Simulation summary

At the DFT (r2SCAN) level, Co2Ni2AgAl5 (space group P2/m) (under an applied pressure of 6 GPa) shows a lattice constant a of 6.460 Å, a lattice constant b of 2.787 Å, a lattice constant c of 6.650 Å, a density of 6.634 g/cm³, a mean distance to the nearest neighbour of 2.451 Å and a shortest distance from Al to its first shell of neighbours of 2.407 Å. According to DFT-PBEsol, CoNiZnO4 (space group Imma) (under an applied pressure of 10 GPa) has a lattice constant a of 5.580 Å, a lattice constant b of 5.611 Å, a lattice constant c of 8.143 Å, a density of 6.435 g/cm³, a mean distance to the nearest neighbour of 1.877 Å and a shortest distance from Ni to its first shell of neighbours of 1.892 Å. At the DFT (r2SCAN) level, In2GeS (space group Pmn21) shows a lattice constant a of 4.413 Å, a lattice constant b of 8.603 Å, a lattice constant c of 5.890 Å, a density of 4.966 g/cm³, a mean distance to the nearest neighbour of 2.594 Å and a shortest distance from S to its first shell of neighbours of 2.613 Å. At the DFT (r2SCAN) level, Na6CrS4 (space group P63mc) (spins ferromagnetic) shows a lattice constant a of 8.995 Å, a lattice constant c of 6.790 Å, a density of 2.221 g/cm³ and a mean distance to the nearest neighbour of 2.596 Å. According to DFT (r2SCAN), CaPbSn2O6 (space group Pmm2) has a lattice constant a of 4.044 Å, a lattice constant b of 8.112 Å, a lattice constant c of 4.116 Å, a density of 7.141 g/cm³, a mean distance to the nearest neighbour of 2.122 Å and a shortest distance from Pb to another atom of 2.533 Å. According to DFT (r2SCAN), Mg2NiGaO6 (space group R3) (-1% biaxial strain in the (0001) plane) has a lattice constant a of 4.969 Å, a lattice constant c of 13.26 Å, a density of 4.798 g/cm³, a mean distance to the nearest neighbour of 1.900 Å, a shortest distance from O to its first shell of neighbours of 1.856 Å and a longest distance from O to its first shell of neighbours of 2.105 Å. At the DFT-PBEsol level, Co3Cu3Sn2 (space group Pmmm) (+1% axial strain in the [010] direction) shows a lattice constant a of 3.759 Å, a lattice constant b of 3.818 Å, a lattice constant c of 7.193 Å, a density of 9.729 g/cm³, a mean distance to the nearest neighbour of 2.597 Å and a shortest distance from Sn to its first shell of neighbours of 2.601 Å. According to HSE06+D3, IF5 (space group Cmc21) (under an applied pressure of 1 GPa) has a lattice constant a of 6.451 Å, a lattice constant b of 6.970 Å, a lattice constant c of 8.361 Å, a density of 3.920 g/cm³, a mean distance to the nearest neighbour of 1.862 Å and a shortest distance from I to its first shell of neighbours of 1.815 Å. In experiments on IF5 (C2/c) at ambient pressure, the density is 3.678 g/cm³ (273.15 K). According to DFT (r2SCAN), Ta2Nb2MoP5 (space group P-6m2) (-2.25% axial strain in the [11-20] direction) has a lattice constant a of 3.302 Å, a lattice constant c of 33.09 Å, a density of 8.610 g/cm³, a mean distance to the nearest neighbour of 2.503 Å, a shortest distance from Ta to its first shell of neighbours of 2.518 Å and a longest distance from Ta to its first shell of neighbours of 2.535 Å. At the r²SCAN+D3(BJ) level, C6H6BrN (space group P21/m) shows a lattice constant a of 6.091 Å, a lattice constant b of 6.457 Å, a lattice constant c of 7.823 Å, a density of 1.859 g/cm³, a mean distance to the nearest neighbour of 1.200 Å and a β of the conventional cell of 93.01 °. When it is measured, a = 6.189, b = 6.614, c = 7.835 Å (single crystal, 120 K, single-crystal X-ray diffraction, on the paper's own axes). According to DFT (r2SCAN), Ti5Ni3 (space group P4/mmm) has a lattice constant a of 2.976 Å, a lattice constant c of 12.88 Å, a density of 6.047 g/cm³, a mean distance to the nearest neighbour of 2.598 Å, a shortest distance from Ti to its first shell of neighbours of 2.549 Å and a longest distance from Ti to its first shell of neighbours of 3.375 Å. According to DFT (r2SCAN), V7Ru (space group I4/mmm) (-3% uniaxial strain along [001]) has a lattice constant a of 4.250 Å, a lattice constant c of 11.54 Å, a density of 7.292 g/cm³, a mean distance to the nearest neighbour of 2.542 Å, a shortest distance from V to its first shell of neighbours of 2.533 Å and a longest distance from V to its first shell of neighbours of 3.007 Å. At the DFT (r2SCAN) level, Ba2Cu2AsSbF2 (space group P4mm) (+1.2% (001) biaxial strain) shows a lattice constant a of 4.378 Å, a lattice constant c of 9.105 Å, a density of 6.055 g/cm³, a mean distance to the nearest neighbour of 2.574 Å, a shortest distance from F to its first shell of neighbours of 2.641 Å and a longest distance from F to its first shell of neighbours of 2.664 Å. At the DFT (r2SCAN) level, ScZrNi4Al2 (space group P-6m2) shows a lattice constant a of 4.061 Å, a lattice constant c of 8.077 Å, a density of 6.116 g/cm³ and a mean distance to the nearest neighbour of 2.497 Å. At the DFT (r2SCAN) level, Hf11Ru (space group Immm) shows a lattice constant a of 4.776 Å, a lattice constant b of 7.398 Å, a lattice constant c of 14.46 Å, a density of 13.42 g/cm³, a mean distance to the nearest neighbour of 2.854 Å and a shortest distance from Ru to its first shell of neighbours of 2.674 Å. At the r²SCAN+D3(BJ) level, C12H14N4O6Zn (space group P-1) shows a lattice constant a of 5.047 Å, a lattice constant b of 6.318 Å, a lattice constant c of 12.14 Å, a density of 1.808 g/cm³, a mean distance to the nearest neighbour of 1.177 Å and a shortest distance from Zn to its first shell of neighbours of 2.100 Å. Measurements on it find b = 6.469, c = 12.343 Å (single crystal, 273 K, single-crystal X-ray diffraction, on the paper's own axes). At the DFT (r2SCAN) level, InAl7As7P (space group Cm) (+1.5% biaxial strain in the (100) plane) shows a lattice constant a of 13.29 Å, a lattice constant b of 4.090 Å, a lattice constant c of 14.17 Å, a density of 3.763 g/cm³, a mean distance to the nearest neighbour of 2.459 Å and a shortest distance from P to its first shell of neighbours of 2.410 Å. According to DFT (r2SCAN), ZnTiN2 (space group Pna21) has a lattice constant a of 5.660 Å, a lattice constant b of 6.534 Å, a lattice constant c of 5.196 Å, a density of 4.883 g/cm³ and a mean distance to the nearest neighbour of 1.951 Å. At the DFT (r2SCAN) level, La2TiGeO7 (space group Cmc21) shows a lattice constant a of 3.911 Å, a lattice constant b of 25.40 Å, a lattice constant c of 5.494 Å, a density of 6.210 g/cm³, a mean distance to the nearest neighbour of 1.977 Å and a shortest distance from Ge to its first shell of neighbours of 1.800 Å. According to r²SCAN+D3(BJ), BiS2 (space group C2/m) (+0.8% axial strain in the [001] direction) has a lattice constant a of 15.83 Å, a lattice constant b of 4.013 Å, a lattice constant c of 11.50 Å, a density of 6.269 g/cm³, a mean distance to the nearest neighbour of 2.431 Å and a shortest distance from Bi to its first shell of neighbours of 2.612 Å. According to r²SCAN+D3(BJ), TiSe2 (space group P63mc) has a lattice constant a of 3.536 Å, a lattice constant c of 12.29 Å, a density of 5.134 g/cm³, a mean distance to the nearest neighbour of 2.546 Å, a shortest distance from Ti to its first shell of neighbours of 2.544 Å and a longest distance from Ti to its first shell of neighbours of 2.550 Å. When TiSe2 (hexagonal, P-3m1) is measured, the density is 5.26 g/cm³. According to DFT (r2SCAN), GaAl2BP4 (space group Imm2) has a lattice constant a of 3.808 Å, a lattice constant b of 12.43 Å, a lattice constant c of 6.221 Å, a density of 2.915 g/cm³ and a mean distance to the nearest neighbour of 2.148 Å. At the DFT-PBEsol level, FeIr3 (space group Pm-3m) shows a lattice constant a of 3.769 Å, a density of 19.62 g/cm³, a mean distance to the nearest neighbour of 2.665 Å, a shortest distance from Fe to its first shell of neighbours of 2.665 Å and a longest distance from Fe to its first shell of neighbours of 2.665 Å. Experiment gives it a = 3.792 Å (chengdeite) and a density of 19.3 g/cm³ (chengdeite, X-ray density). At the r²SCAN+D3(BJ) level, Zr3Te2 (space group I4/mmm) (-1.5% (001) biaxial strain) shows a lattice constant a of 3.691 Å, a lattice constant c of 18.27 Å, a density of 7.056 g/cm³, a mean distance to the nearest neighbour of 2.935 Å, a shortest distance from Te to its first shell of neighbours of 2.903 Å and a longest distance from Te to its first shell of neighbours of 3.064 Å. According to r²SCAN+D3(BJ), C9H9ClN2O2 (space group P-1) (+0.8% (001) biaxial strain) has a lattice constant a of 7.007 Å, a lattice constant b of 7.338 Å, a lattice constant c of 9.268 Å, a density of 1.583 g/cm³, a mean distance to the nearest neighbour of 1.197 Å and a shortest distance from Cl to its first shell of neighbours of 1.747 Å. In experiments on C9H9ClN2O2 (P-1), a = 7.162, b = 7.417, c = 9.469 Å (298 K, X-ray diffraction, on the paper's own axes). At the DFT (r2SCAN) level, Mg2Zn3O5 (space group Imm2) (-1.5% biaxial strain in the (001) plane) shows a lattice constant a of 3.188 Å, a lattice constant b of 15.91 Å, a lattice constant c of 4.626 Å, a density of 4.596 g/cm³, a mean distance to the nearest neighbour of 1.961 Å and a shortest distance from Mg to its first shell of neighbours of 1.954 Å. According to HSE06+D3, C5H4N2O3S2 (space group P-1) has a lattice constant a of 5.801 Å, a lattice constant b of 7.391 Å, a lattice constant c of 9.149 Å, a density of 1.901 g/cm³, a mean distance to the nearest neighbour of 1.230 Å and a shortest distance from N to its first shell of neighbours of 1.011 Å. Experiment gives C5H4N2O3S2 (P-1) a = 5.833, b = 7.459, c = 9.197 Å (293 K, X-ray diffraction, on the paper's own axes). According to DFT (r2SCAN), Ba2HfTaO6 (space group P4/mmm) has a lattice constant a of 5.839 Å, a lattice constant c of 4.130 Å, a density of 8.609 g/cm³, a mean distance to the nearest neighbour of 2.220 Å, a shortest distance from O to its first shell of neighbours of 2.034 Å and a longest distance from O to its first shell of neighbours of 2.095 Å. At the DFT (r2SCAN) level, CdHg4Se2Te3 (space group C2/m) (at 6 GPa) shows a lattice constant a of 13.57 Å, a lattice constant b of 4.072 Å, a lattice constant c of 10.06 Å, a density of 9.913 g/cm³, a mean distance to the nearest neighbour of 2.844 Å and a shortest distance from Cd to its first shell of neighbours of 2.845 Å. At the r²SCAN+D3(BJ) level, HfZr2S3Te3 (space group Cm) (at 3 GPa) shows a lattice constant a of 19.39 Å, a lattice constant b of 3.716 Å, a lattice constant c of 6.218 Å, a density of 6.243 g/cm³, a mean distance to the nearest neighbour of 2.625 Å and a shortest distance from Hf to its first shell of neighbours of 2.466 Å. According to r²SCAN+D3(BJ), ZrMo3S6Te2 (space group P3m1) has a lattice constant a of 3.356 Å, a lattice constant c of 25.32 Å, a density of 5.557 g/cm³ and a mean distance to the nearest neighbour of 2.502 Å. According to DFT-PBEsol, Co3Ni (space group P63/mmc) (-0.8% uniaxial strain along [1-100]) has a lattice constant a of 4.878 Å, a lattice constant c of 3.975 Å, a density of 9.497 g/cm³, a mean distance to the nearest neighbour of 2.428 Å, a shortest distance from Ni to its first shell of neighbours of 2.438 Å and a longest distance from Ni to its first shell of neighbours of 2.459 Å.